First-principles data

Task: estimate the PET-OMat-S (machine-learned potential) result for SnAuNi2 (F-43m).
Answer: formation energy per atom 0.03 eV/atom

Q: What does PBEsol+DMFT give for Co7Ti (P-6m2)?
A: The calculated band-gap energy is 0.00 eV.

Q: What does HSE06@PBE give for RbAuO2 (Cmcm)?
A: The calculated direct band gap is 3.670 eV.

Task: estimate the DFT-r2SCAN result for ScAlO3 (P21/m).
Answer: V/N 11.8 A^3/atom
As measured, ScAlO3 (Pnma) has a volume of 9.30 Å³/atom (293 K, diffraction).